DFT results

crystal & symmetry & case & functional & remark & result & observed \\
\hline
grattarolaite (Fe$_3$PO$_7$) & - & (0001) biaxial strain, ε = -0.75% & DFT-PBEsol & not the ground state & lattice constant a 7.984 Å; lattice constant c 6.973 Å; density 4.018 g/cm³; mean distance to the nearest neighbour 1.738 Å; shortest distance from P to its first shell of neighbours 1.534 Å; longest distance from P to its first shell of neighbours 1.574 Å & unstrained Fe3PO7 (R3m): density = 4.06 g/cm³ (single crystal, 298 K, X-ray diffraction); unstrained Fe3PO7 (rhombohedral, hexagonal setting, R3m): a = 8.006, c = 6.863 Å (300 K, powder X-ray diffraction) \\
Ba$_2$TiSnO$_6$ & P4/mmm, tetragonal & ε_[001] = +2.4%, uniaxial & DFT-PBE & - & lattice constant a 4.085 Å; lattice constant c 8.378 Å; density 6.380 g/cm³; mean distance to the nearest neighbour 2.201 Å; shortest distance from O to its first shell of neighbours 2.013 Å; longest distance from O to its first shell of neighbours 2.176 Å & - \\